Simulation summary

Crystal  Symmetry  experiment  Method  Result
P3 Sc1 Sr3  Pnma  -  HSE06  calculated lowest direct bandgap 2.10 eV; calculated fundamental gap including spin–orbit effects 1.95 eV
pyrochlore Hg2Ni2OF6  -  -  HSE06  calculated lowest direct bandgap 2.10 eV; calculated fundamental gap including spin–orbit effects 2.00 eV
As4 Hg1 In4 Se1  R3m  -  GW (G0W0@HSE06)  calculated lowest direct bandgap 0.32 eV; quasiparticle residue at the top of the valence band 0.74; QP weight at the CBM 0.76
YCuSe2  P21/c  -  HSE06  calculated lowest direct bandgap 1.79 eV; calculated fundamental gap including spin–orbit effects 1.74 eV
Ruddlesden–Popper Gd2Ti2O5S2  -  band gap 1.88 eV (powder, diffuse reflectance edge)  r²SCAN  calculated lowest direct bandgap 1.16 eV
K2 O8 P2 Zr1  P-3  -  HSE06  calculated lowest direct bandgap 6.62 eV; calculated fundamental gap including spin–orbit effects 6.57 eV
As1 O1 Sc1 Sr1  Pmc2_1  -  HSE06  calculated lowest direct bandgap 2.27 eV; calculated fundamental gap including spin–orbit effects 2.17 eV
Au1 Cl5 Fe1  P-1  -  HSE06  calculated lowest direct bandgap 0.65 eV